| compound | space group | system | experiment | functional | remark | result |
|---|---|---|---|---|---|---|
| Ba2AgCu | R3m | - | - | TPSS | doubtful: it includes the strain energy of another functional's geometry | E_f -0.09 eV per atom |
| Zn2Si | Fm-3m | (001) plane strained biaxially by +1% | - | GGA-PBEsol | - | DOS near E_F (about ±0.2 eV) 0.218 states/eV per atom; average band velocity magnitude at E_F 10.04 10⁵ m/s; strain energy 1.123 meV/atom; direction-averaged in-plane stress σ_ip (positive for tension) 1.050 GPa |
| InGa3VSb5 | R3m | - | - | HSE06 | doubtful: the smearing may have much effect on the result | theoretical E_gap 0.00 eV |
| hexagonal lithium peroxide | - | (11-20) plane strained biaxially by +2% | unstrained LiO (P63/mmc): optical gap 3.0 eV (powder, 295 K, UV/Vis diffuse reflectance) | HSE06 | - | theoretical smallest direct gap 4.311 eV |
| ZrP2O6F2 | P-3m1 | - | - | HSE06+D3(BJ) | without LO-TO splitting | highest Γ-point phonon frequency 1178 1/cm |
| KBaBO3 | C2/m | - | - | OFR2 | - | volume 15.1 A^3/atom |
| LaAgOSe | P4/nmm | -2% uniaxial strain along [001] | - | GGA-PBEsol | - | frequency of the lowest Γ-point optical mode (negative values denote imaginary frequencies) 50.21 1/cm |
| PtPd2Zn | Pmmm | - | - | HISS | doubtful: it relaxed to a cell whose proportions differ from the given one's by over 8% | volume 14.6 A^3/atom |
| MgIn2SeS3 | P1 | uniaxially strained by +3.6% along [100] | - | r²SCAN | - | strain energy 2.475 meV/atom; uniaxial stress σ (positive in tension) 0.877 GPa |
| La4Sc2O9 | Cm | - | - | PET-MAD-S 1.6 (machine-learned potential) | - | max. Γ phonon freq. (computed cell) 609.7 1/cm |
| Yb3LuCo8 | P-4m2 | - | - | MACE-MPA-0 (machine-learned potential) | - | E_f -0.14 eV per atom |
| CaVZnF6 | P312 | +2.4% biaxial strain in the (0001) plane | - | HSE06 | - | net magnetization 0.33 Bohr magnetons per atom |
| W2CoCu | Pmm2 | - | - | GGA-PBEsol | without LO-TO splitting | highest Γ-point phonon frequency 254 1/cm |
| Ba2V3O9 | P21 | +2.25% uniaxial strain along [001], other dimensions held | - | HSEsol | - | theoretical E_gap 2.68 eV |
| ordered AgScS0.5Se1.5 | C2 | - | - | SG4 | - | bulk modulus B 26 GPa |
| GeN3Cl | P21/m | - | - | WC | - | theoretical E_gap 2.92 eV |